ZnMnSiO4 in #63
functional: r2SCAN+U
44 component of the elastic stiffness tensor in Voigt notation: 52.5 GPa
55 component of the elastic stiffness tensor in Voigt notation: 35.5 GPa
66 component of the elastic stiffness tensor in Voigt notation: 45.0 GPa

Y4Rh3Ga16 in #123
functional: r²SCAN
V/N: 18 Å^3/atom

NdCoAsO in #129
functional: r²SCAN
remark: 4f moments left out
relative change in magnetic moment per unit volumetric strain, (dM/M)/(dV/V): 0.53
bulk modulus −V(∂P/∂V): 101 GPa
observed: bulk modulus = 111.2 GPa (powder, 300 K, synchrotron XRD in a diamond anvil cell to 23.6 GPa)

SmPt4In in #216
functional: r²SCAN
N(EF) including spin-orbit coupling: 0.51 per eV per atom

RuSeS in #43
functional: r²SCAN
E_f: -0.6 eV atom⁻¹

AuInAs2 in #10
functional: r²SCAN
N(EF) including spin-orbit coupling: 0.37 per eV per atom

Sc6Sn2Sb in #189
functional: r²SCAN
on-site magnetic moment m_Sn: -0.05 Bohr magnetons
on-site magnetic moment m_Sb: -0.04 Bohr magnetons

Y2Pt2Al in #71
functional: r²SCAN
Im ε_inter at ħω = 0.5 eV: 55
Im ε_inter at ħω = 0.75 eV: 37
Im ε_inter at ħω = 1 eV: 30
Im ε_inter at ħω = 1.25 eV: 24
Im ε_inter at ħω = 1.5 eV: 19
Im ε_inter at ħω = 2 eV: 13

MnAl2Te4 in #62
functional: r2SCAN+rVV10
principal EFG component Vzz at the Mn site: -1.13 ×10²¹ V/m²
Mn-site field-gradient asymmetry parameter: 0.32
size of the Mn NMR quadrupolar coupling CQ: 9.04 MHz
highest zero-field quadrupole resonance frequency of the Mn nuclei: 2.66 MHz

ZrRhPd in #8
functional: r²SCAN
E_f: -0.8 eV atom⁻¹

Cd2(PO4)(OH) in #2
functional: r²SCAN
V/N: 13 Å^3/atom

hureaulite (Mn5(HPO4)2(PO4)2·4H2O)
functional: r2SCAN+U
number of 3d electrons per manganese atom in filled states: 5.2
DOS-weighted average of E − E_VBM over occupied Mn 3d states: -2.19 eV
number of 1s electrons per hydrogen atom in filled states: 0.4
DOS-weighted average of E − E_VBM over occupied H 1s states: -8.71 eV
number of 3p electrons per phosphorus atom in filled states: 1.1
DOS-weighted average of E − E_VBM over occupied P 3p states: -6.32 eV

Tl3Bi2CrTe6 in #12
functional: HSE
theoretical minimum direct energy gap: 0.55 eV

Ba4GeSb in #62
functional: r²SCAN
closest Ba–Ge contact distance: 3.29 Å
closest Ba–Sb contact distance: 3.44 Å

C15H10BF2N3O2 in #2
functional: r2SCAN+rVV10
average net Bader charge per C atom: 0.12 e
average net Bader charge per H atom: 0.11 e
average net Bader charge per B atom: 2.43 e
average net Bader charge per O atom: -0.49 e
average net Bader charge per N atom: -0.90 e
average net Bader charge per F atom: -0.86 e

BaPd2In2 in C2/m
functional: r²SCAN
size of the Pd NMR quadrupolar coupling CQ: 155 MHz
highest zero-field quadrupole resonance frequency of the Pd nuclei: 44.3 MHz
principal EFG component Vzz at the In site: 5.38 ×10²¹ V/m²
In-site field-gradient asymmetry parameter: 0.04
size of the In NMR quadrupolar coupling CQ: 100 MHz
highest zero-field quadrupole resonance frequency of the In nuclei: 16.7 MHz